Calculated properties

With SevenNet-0 (machine-learned potential), we obtain for In2GaP3 [Imm2] (on the lattice of In2GaAs3) (remark: without LO-TO splitting) a top zone-centre optical mode of 296 cm-1.

With r2SCAN, we obtain for wurtzite lithium fluoride [P63mc, #186] (biaxially strained by +1% in the (0001) plane) a calculated bandgap energy of 8.45 eV. As measured, unstrained LiF (rock salt, Fm-3m) has a band gap of 13.7 eV (mostly low-temperature values).

With PBE, we obtain for Sb3O7F [Cmmm, #65] ((010) biaxial strain, ε∥ = +2%, ε⊥ = 0) an average nearest-neighbor distance of 2.008 Å, a shortest O–neighbor distance in the first coordination shell of 1.955 Å and a maximum first-shell bond length around oxygen of 2.136 Å.

Calculations on 4H-elemental silicon with Tersoff (force field) yield a V/N of 20.0 Å³ per atom. In the lab, Si (Fd-3m) shows a volume of 20.02 Å³/atom (300 K, diffraction).

Calculations on CaInNH2 [P-6m2, #187] (at a pressure of 2 GPa) with vdW-DF-cx yield a calculated bandgap energy of 0.42 eV.

Calculations on NbMoSe3Te [P3m1, #156] (biaxially strained by -0.8% in the (0001) plane) with LDA yield a V/N of 21.3 Å³ per atom.

With PBEsol, we obtain for Ta3W2Pt5 [P4/mmm, #123] (biaxially strained by -2.25% in the (001) plane) a strain along the (001) plane normal of 2.079 %.

Calculations on Gd2O2Se (gadolinium oxyselenide) [I4/mmm, #139] (at the lattice parameters of Gd2O2Te) with r2SCAN yield a net spin moment of 2.80 Bohr magnetons per atom.